* AlB2-type YB2 (P6/mmm): r2SCAN meta-GGA density of states within about 0.4 eV of the Fermi energy 0.288 states/eV per atom, G_VRH 157.2 GPa, Hill Young's modulus EH 358.9 GPa, elastic tensor component C11 367.5 GPa, elastic tensor component C12 52.16 GPa, elastic tensor component C13 76.43 GPa
* AlGaO3 (11-20) surface (No. 161), 9.8 Å film: PBE+D3(BJ) calculated lowest direct band-gap energy E_dir 2.319 eV [lab value: AlGaO3 (alloy, R-3c): band gap = 6.45 eV (film, XPS energy-loss onset)]
* PdPtGe2 (No. 4), neutral Pt-on-Pd antisite defect (Pt_Pd), 32-atom cell: r2SCAN meta-GGA density of states within about 0.4 eV of the Fermi energy 0.309 states/eV per atom
* CuLiCl2 (No. 156): DFT (PBE) lattice parameter along the a axis 3.877 Å, lattice constant c 6.274 Å, D_calc 2.875 g/cm3, mean distance to the closest neighbouring atom 2.356 Å, mean Li–neighbor distance (4 nearest neighbors) 2.376 Å